Simulation summary

C46H54Si2 (P-1), at 2 GPa | vdW-DF-C09 | volume: 8.0 Å3/atom; vs experiment: C46H54Si2 (P-1) at ambient pressure: volume 9.48 Å³/atom (123 K, diffraction)
GeMo3Nb3Sn (R3, no. 146) | r2SCAN+rVV10 | volume: 16.6 Å3/atom
BCo2 (I4/mcm, no. 140), ε_[110] = -1%, uniaxial | SOGGA11 | volume: 9.0 Å3/atom; vs experiment: unstrained BCo2 (I4/mcm): volume 8.85 Å³/atom (diffraction)
Ag2BeSe4Sn (I-4, no. 82) | MACE-MPA-0 (machine-learned potential) | volume: 25.0 Å3/atom
Co2Ni2PdSi10 (R3m, no. 160), pressure: 3 GPa | r2SCAN | volume: 13.1 Å3/atom
AgCuInSn (Pmm2, no. 25) | SOGGA11 | volume: 21.6 Å3/atom
Nb2Ti (Cmcm, no. 63) | SevenNet-l3i5 (machine-learned potential) | volume: 17.8 Å3/atom
AuIn4La12Pd (P-62m, no. 189), (0001) biaxial strain, ε = -2.25% | BEEF-vdW | volume: 32.3 Å3/atom
BrClIY (P-1, no. 2), ε_[010] = -1%, uniaxial | rVV10 | volume: 30.5 Å3/atom
Ni7PtSn8 (P-3m1, no. 164) | HISS | volume: 17.1 Å3/atom
BaO9Pb2Sc4 (R-3m, no. 166) | mBEEF | volume: 14.4 Å3/atom
SiTa2 (I4/mcm, no. 140), ε_[100] = -1.6%, uniaxial | PBEsol | volume: 15.7 Å3/atom
CsHgTlCl6 (P312), +3% uniaxial strain along [11-20] | HSE06 | volume: 35.8 Å3/atom
CuLi8 (I4/mmm, no. 139) | PBEsol | volume: 17.4 Å3/atom
Al3Nb2Ni (R-3m, no. 166) | TM | volume: 14.7 Å3/atom
CS2 (P4_2/mnm, no. 136), pressure: 0.5 GPa | PBEsol+D3(BJ) | volume: 22.5 Å3/atom
MnS (I-4m2, no. 119) | PBEsol | volume: 19.2 Å3/atom; vs experiment: MnS (F-43m): volume 21.95 Å³/atom (diffraction)
YGe3 (Cmcm), +2% biaxial strain in the (100) plane | PBEsol | volume: 20.5 Å3/atom
Au2IrLa4Rh3 (Cm, no. 8) | HSE06 | volume: 23.3 Å3/atom
C10H8Br2Cl2As2Pt (P-1, no. 2) | r2SCAN+D3(BJ) | volume: 13.7 Å3/atom
LiS2V (C2/m, no. 12) | PET-OMat-S (machine-learned potential) | volume: 14.8 Å3/atom; vs experiment: LiS2V (P-3m1): volume 15.19 Å³/atom (diffraction)
GePoTe (P2_1/m, no. 11) | rev-vdW-DF2 | volume: 30.0 Å3/atom
HgO6Ta2 (P4_2/mnm, no. 136), (001) biaxial strain, ε = -1.5% | HSE06 | volume: 12.5 Å3/atom
MnCrB4 (P6/mmm) | MS-PBEl (remark: doubtful) | volume: 7.7 Å3/atom